Calculated properties

With PET-OMat-S (machine-learned potential), we obtain for SnSi3 (#156) an E_form of 0.15 eV/atom. With PBEsol, we obtain for a substitutional P impurity at the C site (site 5 of 7) in Sn2Si6C7Ge (#156) (14.3% P) an a-axis lattice constant of 3.332 Å, a unit cell dimension c of 22.68 Å, an average distance from the dopant site to its 4 nearest neighbors of 2.228 Å and a ΔV/V (per-atom volumes) of 7.204 %. With revPBE, we obtain for a neutral N vacancy (next to 3 Ge and 1 Si) in SnGe4SiN8 (C2/m) (28-atom cell, from the pure elements) (remark: doubtful: it includes the strain energy of another functional's geometry) an energy of formation of 2.12 eV. With PBE+rVV10L, we obtain for the rock salt TlBr(001) surface (#225) (10.2 Å film) an E_vac − E_CBM of 2.97 eV. With PBE, we obtain for InAlO3 (R3c) a density ρ of 5.981 g/cc, a mean distance to the closest neighbouring atom of 1.950 Å, an a-axis lattice constant of 5.197 Å, a unit cell dimension c of 13.52 Å and a mean interatomic distance between indium and its 6 nearest neighbouring atoms of 2.212 Å. With PBE, we obtain for the (001) surface of IrTe2 (C2/m) (8.8 Å film) an electronic density of states near the Fermi level (within about 0.2 eV) of 0.314 states/eV per atom. Calculations on the Ba2Si(111) surface (#225) (9.3 Å film) with PBE yield a calculated E_gap of 0.24 eV. Calculations on a two-dimensional (2D) nanosheet of ZnMg2Cl6 (#12) (2 layers) with PBE+D3(BJ) yield an ionization potential of 7.96 eV. With Stillinger-Weber (force field), we obtain for Zn3HgTe4 (P-43m) a Voigt–Reuss–Hill shear modulus of 19.72 GPa, a Hill-averaged Young's modulus of 52.64 GPa, a mixing energy relative to HgTe and ZnTe in the F-43m structure of 5.955 meV/atom, a ν_VRH of 0.335, a polycrystalline longitudinal sound velocity of 3.532 km s⁻¹ and a polycrystalline shear wave velocity of 1.761 km s⁻¹. Calculations on the (100) surface of FeB-type HfSi (Pnma) (3.4 Å film) with PET-OMat-S (machine-learned potential) yield a surface energy of 2.25 J m-2. With MACE-MPA-0 (machine-learned potential), we obtain for PdPtSi2 (#11) a lowest Γ-point phonon frequency excluding acoustic modes (imaginary reported as negative) of 50.43 cm^-1. With PET-OMAD-S (machine-learned potential), we obtain for the In3NPSb(11-20) surface (#156) (6.1 Å film) a surface energy of 0.42 J m-2. With WC, we obtain for Ag (remark: doubtful) an electronic density of states near the Fermi level (within about 0.4 eV) of 0.324 states/eV per atom. With PET-MAD-S 1.6+D3(BJ) (machine-learned potential), we obtain for the VScSi2(100) surface (#31) (3.6 Å film) a surface energy of 2.07 J m-2. With LDA, we obtain for the (11-20) surface of SrCaBr4 (R-3m) (5.2 Å film) an E_vac − E_CBM of 1.75 eV. Calculations on the (100) surface of Ni3Fe (Pmmn) (8.1 Å film) with PBE yield a mean distance to the closest neighbouring atom of 2.463 Å, an extent of the slab's atomic coordinates along the surface normal of 6.088 Å and a minimum interatomic distance of 2.457 Å. With LDA, we obtain for a neutral Te vacancy (site 1 of 4) in a sheet of MoTe4Br (36-atom cell) an E_vac − E_CBM of 4.43 eV. Calculations on the Cd3Sc(0001) surface (#194) (9.6 Å film) with rev-vdW-DF2 (remark: doubtful: it includes the strain energy of another functional's geometry) yield a surface energy of 0.97 J m-2. With LDA, we obtain for a sheet of CoNiO4 (P2/m) (3 layers) a magnetic moment of 0.16 μB per atom. Calculations on the (11-20) surface of InGaAlAs3 (P3m1) (8.3 Å film) with PBE yield an E_vac − E_CBM of 3.93 eV. With SCAN, we obtain for the ReAgO4(001) surface (#88) (11.3 Å film) (remark: doubtful: it includes the strain energy of another functional's geometry) a surface energy of 0.31 J m-2. Calculations on the NbTa2C3(010) surface (#71) (4.4 Å film) with PBEsol yield a mean distance to the closest neighbouring atom of 2.133 Å, an extent of the slab's atomic coordinates along the surface normal of 2.270 Å and a minimum interatomic distance of 2.121 Å. With r2SCAN, we obtain for a neutral Li interstitial in PbGe7 (Pmm2) (32-atom cell, Pb-rich) an energy of formation of 0.05 eV. Calculations on InN with PET-OMAD-S+D3(BJ) (machine-learned potential) yield a volume per atom of 15.2 Å^3/atom. In experiments on it, the volume is 15.39 Å³/atom (diffraction).